Simulation summary

Experiment gives GeF4 (I-43m) at ambient pressure a volume of 16.50 Å³/atom (diffraction).
Q: What does rVV10 give for germanium(IV) fluoride (GeF₄) [I4̄3m] (pressure: 2 GPa)?
A: The cell volume per atom is 13.9 A^3/atom.

Q: What does r²SCAN+rVV10 give for In₃PtLa [I4mm]?
A: The cell volume per atom is 24.5 A^3/atom.

Q: What does WC give for Mo₄TaNb₃ [P4/mmm]?
A: The cell volume per atom is 16.5 A^3/atom.

Q: What does DFT (PBEsol) give for GaV₂C MAX phase (under biaxial strain of -1.5% in the (0001) plane)?
A: The cell volume per atom is 11.4 A^3/atom.

Q: What does HSE12s give for TiHfSb [P4/nmm]?
A: The cell volume per atom is 20.0 A^3/atom.

Experimentally, LiInS2 (Pna21) has a volume of 22.43 Å³/atom (diffraction).
Q: What does DFT (PBEsol) give for lithium indium sulfide (LiInS₂) [I4₁/amd]?
A: The cell volume per atom is 18.5 A^3/atom.

Q: What does DFT (PBEsol) give for SnMn₂Sr₂Ge [Imma] (remark: not the ground state)?
A: The cell volume per atom is 24.6 A^3/atom.

Task: estimate the HSE06 hybrid DFT result for β-hafnium molybdate (+3% axial strain in the [100] direction).
Answer: cell volume per atom 13.0 A^3/atom

Task: estimate the HSE06+D3 result for HOF [P2₁2₁2₁] (pressure: 3 GPa).
Answer: cell volume per atom 8.5 A^3/atom

Task: estimate the PET-OMat-S (machine-learned potential) result for Sn₂NiCu₅ [I4/mmm].
Answer: cell volume per atom 14.2 A^3/atom

Q: What does r²SCAN+D3(BJ)-ATM+SOC give for ZnCuPdLa [R3m] (under biaxial strain of -2.4% in the (112̄0) plane)?
A: The cell volume per atom is 19.2 A^3/atom.

Task: estimate the DFT (PBEsol) result for Sc₂Lu₂S₃O₄ [Amm2].
Answer: cell volume per atom 14.6 A^3/atom

Task: estimate the r²SCAN+rVV10 result for PbBrI [C2/m].
Answer: cell volume per atom 39.0 A^3/atom

Task: estimate the DFT-LDA result for FeIr2Mg3 [P4/mmm] (remark: not the ground state).
Answer: cell volume per atom 14.3 A^3/atom

Q: What does PET-OMat-S (machine-learned potential) give for Al₅GaN₆ [P3m1]?
A: The cell volume per atom is 10.8 A^3/atom.

Q: What does DFT (PBEsol) give for Si₆MoWCo₄ [I4/mmm]?
A: The cell volume per atom is 11.6 A^3/atom.